Simulation summary

At the DFT (PBEsol) level, Au3CdPb in P3m1, #156 (-1.5% uniaxial deformation along [11-20], cell otherwise fixed) shows a D(E) averaged from about 0.2 eV below to about 0.2 eV above EF of 0.288 states/eV per atom, a strain-induced change in total energy of 1.984 meV atom⁻¹ and a uniaxial stress σ (positive in tension) of -1.802 GPa.
At the PBE0@PBE level, ordered Mg0.5Zn0.5Al2O4 in F-43m, #216 (-3% uniaxial strain parallel to [001]) shows a calculated band-gap energy of 6.9 eV.
At the DFT (PBEsol) level, ordered In0.5Al0.5Sb in R3m, #160 (+0.75% (0001) biaxial strain) shows a unit-cell parameter a of 4.518 Å, a cell parameter along the c axis of 21.87 Å, a theoretical density of 4.965 g/cm^3, an average nearest-neighbor distance of 2.713 Å, a d_min(In–first shell) of 2.794 Å and a maximum first-shell bond length around indium of 2.823 Å.
At the r2SCAN+rVV10 level, wurtzite InSb in P63mc shows a cell volume per atom of 35 Å^3/atom. In experiments on InSb (F-43m), the volume is 33.85 Å³/atom (diffraction).
At the PBE+U level, Nb2NiO8Sn in C2/m, #12 (+0.5% (001) biaxial strain) shows an average electron effective mass of 1.71 m0.
At the DFT (PBEsol) level, Ge6TeSe5 in Cm (+2.4% uniaxial strain along [001]) shows a cell volume per atom of 23 Å^3/atom.
According to DFT (PBE), Co12TaTi3 in R-3m, #166 (under biaxial strain of +2.4% in the (0001) plane, other dimensions fixed) has a D(E) averaged from about 0.4 eV below to about 0.4 eV above EF of 1.266 states/eV per atom.
According to DFT (PBEsol), FeMnP2 in Pmn21, #31 ([001], [100] shear strain component = +2.25%) has a net magnetic moment μ of 0.2 Bohr magnetons per atom.
According to DFT (r2SCAN), C3HfWZr in P-3m1, #164 (at 15 GPa) has a D(E) averaged from about 0.4 eV below to about 0.4 eV above EF of 0.212 states/eV per atom.
According to PET-OMat-S (machine-learned potential), chalcopyrite MgP2Si has a cell volume per atom of 21 Å^3/atom. Measurements on it find a volume of 20.65 Å³/atom (diffraction).
At the DFT-LDA level, MgO7Sn6 in C2/m, #12 (lattice parameters set to MgZn6O7 values) shows a D(E) averaged from about 0.4 eV below to about 0.4 eV above EF of 0.235 states/eV per atom.
At the DFT (PBEsol) level, CuH3K in I4/mcm, #140 (+2.4% uniaxial strain parallel to [110]) (remark: doubtful: the cells may differ in a second way, such as a distortion that only some of them made, so their differences needn't come from the stated change; without LO-TO splitting) shows a highest Γ-point phonon frequency of 1522 cm⁻¹.
At the DFT (PBEsol) level, Ba3HfO9Ti2 in Pmm2, #25 (+1.6% uniaxial deformation along [010], cell otherwise fixed) (remark: doubtful) shows a hole effective mass mh* harmonically averaged over directions of 1.213 m0.
According to optB88-vdW, InNi2Sn in Fm-3m, #225 has a cell volume per atom of 16 Å^3/atom.
According to DFT-LDA, AlInN3Sc in P3m1, #156 has an average electron effective mass of 0.52 m0.
At the PET-OMat-S (machine-learned potential) level, WMo2 in Fmmm (+1% uniaxial strain along [001]) shows a strain-induced change in total energy of 1.497 meV atom⁻¹ and a uniaxial stress σ (positive in tension) of 2.995 GPa.